MgZrAs2Se6 [Pc]
functional: r2SCAN+rVV10
calculated smallest valence-to-conduction band separation at the same k-point: 1.51 eV

AgGaS2 [P2_1/c, monoclinic]
functional: DFT-HSE06
calculated smallest valence-to-conduction band separation at the same k-point: 2.11 eV
experimental value: AgGaS2 (chalcopyrite, I-42d): band gap = 2.7 eV (298 K)

SrScSiBO6 [P21/c]
functional: DFT-HSE06
calculated smallest valence-to-conduction band separation at the same k-point: 6.56 eV

Cu2O(SeO3) [Cc, monoclinic]
functional: r2SCAN+U
calculated smallest valence-to-conduction band separation at the same k-point: 1.87 eV
experimental value: Cu2O(SeO3) (P213): optical gap = 2.5 eV (roughly, the onset of charge-transfer excitations, at 15 K, by spectroscopic ellipsometry, on a single crystal)

ScGeNbO6 [P-1, triclinic]
functional: DFT-r2SCAN
calculated smallest valence-to-conduction band separation at the same k-point: 3.30 eV

CaCuO2 [P4/mmm]
functional: r2SCAN+U
calculated smallest valence-to-conduction band separation at the same k-point: 1.50 eV

Mg4VO5 [P-3m1, trigonal]
functional: DFT-HSE06
calculated smallest valence-to-conduction band separation at the same k-point: 3.38 eV

Ga2MoO6 [P6_3/mmc, hexagonal]
functional: DFT-r2SCAN
calculated smallest valence-to-conduction band separation at the same k-point: 3.45 eV

AgCuFeCrO4 [R3m, rhombohedral]
functional: r2SCAN+U
calculated smallest valence-to-conduction band separation at the same k-point: 1.03 eV

Ge2MoO7 [I2_12_12_1, orthorhombic]
functional: r2SCAN+rVV10
calculated smallest valence-to-conduction band separation at the same k-point: 3.00 eV

bixbyite In2O3 [Ia-3, cubic]
functional: r2SCANh
calculated smallest valence-to-conduction band separation at the same k-point: 2.49 eV
calculated SOC-corrected band gap: 2.49 eV
density ρ: 7.11 g/cm3
formation energy ΔE_cp relative to the most competing phases: -537 meV atom⁻¹
experimental value: band gap = 2.8 eV (cubic), band gap = 2.6 eV, density = 7.18 g/cm³ (cubic, 298 K)

Pb2InGaTe5 [Pna2_1, orthorhombic]
functional: r2SCAN+rVV10
calculated smallest valence-to-conduction band separation at the same k-point: 1.38 eV

YAl4N5 [Pmn2_1, orthorhombic]
functional: DFT-r2SCAN
calculated smallest valence-to-conduction band separation at the same k-point: 0.91 eV

KCaAsO4·8H2O [Amm2]
functional: DFT-HSE06
calculated smallest valence-to-conduction band separation at the same k-point: 6.55 eV

MnGeO3 [P6_3/mmc, hexagonal]
functional: DFT-HSE06
calculated smallest valence-to-conduction band separation at the same k-point: 1.56 eV

MgTeO3 [Pbca, orthorhombic]
functional: DFT-HSE06
calculated smallest valence-to-conduction band separation at the same k-point: 5.00 eV